YIn2N3 [P63mc] | r2SCAN meta-GGA (remark: the magnetic order is undecided) | maximum local magnetic moment: 0.07 μ_B | volume magnetization μ0M: 0.00 T | abs(P(EF)): 72 %
YZrIrO6 [Pna21] | r2SCAN meta-GGA | mean atomic volume: 12.4 A^3/atom
Lu2CdS4 [I-42d] | HSE06 hybrid DFT | calculated lowest direct bandgap: 2.85 eV [experiment: Lu2CdS4 (Fd-3m): band gap = 2.5 eV (powder, 300 K, optical)]
Cr2Mn [P-3m1], (01-11) face | r2SCAN+rVV10 | specific surface energy: 2.02 J/m²